DFT results

compound  space group  system  theory  result  observed
trigonal TiSn2O6  P-31m  -  r²SCAN  lattice constant a 5.184 angstrom; cell length c 4.357 angstrom; crystallographic density Dx 6.244 g cm⁻³; average distance from each atom to its closest neighbor 2.013 angstrom  -
B3 ZnO  -  -  r²SCAN  lattice constant a 4.553 angstrom; crystallographic density Dx 5.728 g cm⁻³; average distance from each atom to its closest neighbor 1.971 angstrom; average distance d_avg from O to the 4 nearest atoms 1.971 angstrom  a = 4.47 Å (zinc-blende); ZnO (zincite, P63mc): density = 5.66 g/cm³ (293 K)
cubic GaTaO4  F-43m  -  r²SCAN  lattice constant a 8.429 angstrom; crystallographic density Dx 3.490 g cm⁻³; average distance from each atom to its closest neighbor 1.818 angstrom  -
monoclinic CsRbH4N2  Pm  +3% biaxial strain in the (001) plane  r²SCAN  lattice constant a 5.148 angstrom; cell length b 4.221 angstrom; cell length c 6.490 angstrom; crystallographic density Dx 3.004 g cm⁻³; average distance from each atom to its closest neighbor 1.521 angstrom; minimum first-shell distance around H 1.024 angstrom  -
rhombohedral SrCdAsI  R-3m  -  r2SCAN+D3(BJ)  lattice constant a 4.509 angstrom; cell length c 43.98 angstrom; crystallographic density Dx 5.172 g cm⁻³; average distance from each atom to its closest neighbor 2.977 angstrom; minimum first-shell distance around Cd 2.740 angstrom; longest Cd–neighbour distance in the first coordination sphere 2.807 angstrom  -
cubic Ca6PtO8  Fm-3m  -  r²SCAN  lattice constant a 9.444 angstrom; crystallographic density Dx 4.444 g cm⁻³; average distance from each atom to its closest neighbor 2.232 angstrom  -
AcAgOSe  P4/nmm  +1% biaxial strain in the (110) plane  r²SCAN  lattice constant a 4.248 angstrom; cell length c 9.603 angstrom; crystallographic density Dx 8.239 g cm⁻³; average distance from each atom to its closest neighbor 2.631 angstrom; minimum first-shell distance around Ag 2.783 angstrom; longest Ag–neighbour distance in the first coordination sphere 3.030 angstrom  -
rhombohedral MgHgZn2S4  R3m  -  r²SCAN  lattice constant a 3.940 angstrom; cell length c 38.99 angstrom; crystallographic density Dx 4.599 g cm⁻³; average distance from each atom to its closest neighbor 2.384 angstrom  -
monoclinic TaNb2Mo3  P2/m  -  r²SCAN  lattice constant a 2.817 angstrom; cell length b 4.483 angstrom; cell length c 7.915 angstrom; crystallographic density Dx 10.88 g cm⁻³; average distance from each atom to its closest neighbor 2.758 angstrom; average distance d_avg from Mo to the 8 nearest atoms 2.787 angstrom  -
monoclinic In2GaAlAs3P  Cm  +1% biaxial strain in the (001) plane  HSE06  lattice constant a 13.82 angstrom; cell length b 4.168 angstrom; cell length c 7.107 angstrom; crystallographic density Dx 4.799 g cm⁻³; average distance from each atom to its closest neighbor 2.470 angstrom; minimum first-shell distance around In 2.564 angstrom  -
TiCu2  P6/mmm  -  r²SCAN  lattice constant a 4.218 angstrom; cell length c 2.528 angstrom; crystallographic density Dx 7.458 g cm⁻³; average distance from each atom to its closest neighbor 2.466 angstrom; average distance d_avg from Cu to the 11 nearest atoms 2.620 angstrom  -
cubic LiTaIrAl  F-43m  -  r²SCAN  lattice constant a 6.128 angstrom; crystallographic density Dx 11.75 g cm⁻³; average distance from each atom to its closest neighbor 2.654 angstrom; minimum first-shell distance around Li 2.654 angstrom; longest Li–neighbour distance in the first coordination sphere 2.654 angstrom  -
orthorhombic Ge2SiN4  Imma  -1.5% biaxial strain in the (001) plane  r²SCAN  lattice constant a 5.594 angstrom; cell length b 5.621 angstrom; cell length c 8.153 angstrom; crystallographic density Dx 5.943 g cm⁻³; average distance from each atom to its closest neighbor 1.881 angstrom; minimum first-shell distance around Si 1.893 angstrom  -
L12 TaCo3  Pm-3m  -  r²SCAN  lattice constant a 3.600 angstrom; crystallographic density Dx 12.73 g cm⁻³; average distance from each atom to its closest neighbor 2.546 angstrom  a = 3.647 Å (295 K), density = 12.25 g/cm³ (α, Cu3Au type, X-ray density, metastable phase, X-ray diffraction)
La2Y2PSbBi2  P2/m  +2.4% biaxial strain in the (100) plane  r²SCAN  lattice constant a 7.634 angstrom; cell length b 4.544 angstrom; cell length c 7.970 angstrom; crystallographic density Dx 6.585 g cm⁻³; average distance from each atom to its closest neighbor 3.130 angstrom; minimum first-shell distance around La 3.074 angstrom  -
rhombohedral Al4P3As  R3m  -  r²SCAN  lattice constant a 3.905 angstrom; cell length c 38.27 angstrom; crystallographic density Dx 2.719 g cm⁻³; average distance from each atom to its closest neighbor 2.378 angstrom; minimum first-shell distance around As 2.418 angstrom; longest As–neighbour distance in the first coordination sphere 2.452 angstrom  -
Cu2Al2S3Te  C2  +2.25% biaxial strain in the (100) plane  r²SCAN  lattice constant a 11.87 angstrom; cell length b 5.600 angstrom; cell length c 5.610 angstrom; crystallographic density Dx 4.055 g cm⁻³; average distance from each atom to its closest neighbor 2.332 angstrom; minimum first-shell distance around S 2.283 angstrom  -
monoclinic InSb3SeTe5  Pm  -  r2SCAN+D3(BJ)  lattice constant a 7.320 angstrom; cell length b 4.231 angstrom; cell length c 10.43 angstrom; crystallographic density Dx 6.303 g cm⁻³; average distance from each atom to its closest neighbor 2.928 angstrom; conventional-cell β 102.6 degrees  -
monoclinic As2Se3  C2/m  +1.5% uniaxial strain along [100]  r2SCAN+D3(BJ)  lattice constant a 13.84 angstrom; cell length b 3.730 angstrom; cell length c 9.452 angstrom; crystallographic density Dx 5.285 g cm⁻³; average distance from each atom to its closest neighbor 2.481 angstrom; minimum first-shell distance around As 2.418 angstrom  As2Se3 (C2/m): a = 13.37, b = 3.73, c = 9.31 Å (powder, diffraction, on the paper's own axes); unstrained As2Se3 (amorphous): density = 4.58 g/cm³ (298 K)
tetragonal TaRuAu  I4mm  -  r²SCAN  lattice constant a 3.311 angstrom; cell length c 8.936 angstrom; crystallographic density Dx 16.24 g cm⁻³; average distance from each atom to its closest neighbor 2.699 angstrom; average distance d_avg from Ta to the 14 nearest atoms 2.947 angstrom  -
tetragonal K3H2F  I4/mmm  -  r²SCAN  lattice constant a 3.896 angstrom; cell length c 16.55 angstrom; crystallographic density Dx 1.829 g cm⁻³; average distance from each atom to its closest neighbor 2.712 angstrom; average distance d_avg from K to the 6 nearest atoms 2.756 angstrom  -
tetragonal LaRuAsO  P4/nmm  -  PBEsol  lattice constant a 4.093 angstrom; cell length c 8.419 angstrom; crystallographic density Dx 7.792 g cm⁻³; average distance from each atom to its closest neighbor 2.391 angstrom  a = 4.119 Å
orthorhombic MnIr2  Cmmm  -  r²SCAN  lattice constant a 3.830 angstrom; cell length b 11.62 angstrom; cell length c 3.749 angstrom; crystallographic density Dx 17.50 g cm⁻³; average distance from each atom to its closest neighbor 2.661 angstrom; minimum first-shell distance around Ir 2.644 angstrom  -
hexagonal Lu  P6_3/mmc  +1% biaxial strain in the (11-20) plane  r²SCAN  lattice constant a 3.527 angstrom; cell length c 5.505 angstrom; crystallographic density Dx 9.876 g cm⁻³; average distance from each atom to its closest neighbor 3.419 angstrom; minimum first-shell distance around Lu 3.419 angstrom; longest Lu–neighbour distance in the first coordination sphere 3.527 angstrom  unstrained Lu (hcp, P63/mmc): a = 3.503, c = 5.551 Å; unstrained Lu (hexagonal close packed, P63/mmc): density = 9.74 g/cm³ (293 K)
tetragonal SnSiGe2  P-4m2  at 2 GPa  r²SCAN  lattice constant a 4.072 angstrom; cell length c 5.804 angstrom; crystallographic density Dx 5.039 g cm⁻³; average distance from each atom to its closest neighbor 2.461 angstrom; minimum first-shell distance around Ge 2.420 angstrom; longest Ge–neighbour distance in the first coordination sphere 2.586 angstrom  -
monoclinic AsNS2F6  C2/m  -  r2SCAN+D3(BJ)  lattice constant a 9.390 angstrom; cell length c 5.202 angstrom; crystallographic density Dx 2.870 g cm⁻³; average distance from each atom to its closest neighbor 1.665 angstrom; conventional-cell β 90.73 degrees; minimum first-shell distance around As 1.736 angstrom  a = 9.554, b = 6.597, c = 5.302 Å (single crystal, 293 K, single-crystal X-ray diffraction, on the paper's own axes), density = 2.66 g/cm³ (monoclinic, single crystal, 293 K, X-ray density, X-ray diffraction)
Ga2TaAsO8  Cmmm  -2.4% biaxial strain in the (010) plane  r²SCAN  lattice constant a 6.150 angstrom; cell length b 6.629 angstrom; cell length c 5.804 angstrom; crystallographic density Dx 7.345 g cm⁻³; average distance from each atom to its closest neighbor 1.855 angstrom; minimum first-shell distance around As 1.798 angstrom  -
monoclinic Na2Pb2S3  C2/m  +1.5% uniaxial strain along [001]  r²SCAN  lattice constant a 14.03 angstrom; cell length b 4.296 angstrom; cell length c 7.200 angstrom; crystallographic density Dx 4.559 g cm⁻³; average distance from each atom to its closest neighbor 2.688 angstrom; minimum first-shell distance around S 2.674 angstrom  -
rhombohedral InAl4PAs4  R3m  -  r²SCAN  lattice constant a 4.043 angstrom; cell length c 49.65 angstrom; crystallographic density Dx 3.922 g cm⁻³; average distance from each atom to its closest neighbor 2.448 angstrom  -
monoclinic PoCl  C2/m  -  r2SCAN+D3(BJ)  lattice constant a 13.71 angstrom; cell length b 4.247 angstrom; cell length c 10.36 angstrom; crystallographic density Dx 6.560 g cm⁻³; average distance from each atom to its closest neighbor 2.745 angstrom; conventional-cell β 124.9 degrees  -
orthorhombic EuPdZnAl2  Fmm2  -  PBEsol  lattice constant a 5.893 angstrom; cell length b 5.907 angstrom; cell length c 10.95 angstrom; crystallographic density Dx 6.584 g cm⁻³; average distance from each atom to its closest neighbor 2.635 angstrom; average distance d_avg from Pd to the 5 nearest atoms 2.503 angstrom  -
monoclinic CsVS2  C2/c  -1% uniaxial strain along [010]  PBEsol  lattice constant a 7.345 angstrom; cell length b 12.14 angstrom; cell length c 5.539 angstrom; crystallographic density Dx 3.585 g cm⁻³; average distance from each atom to its closest neighbor 2.554 angstrom; minimum first-shell distance around S 2.220 angstrom  -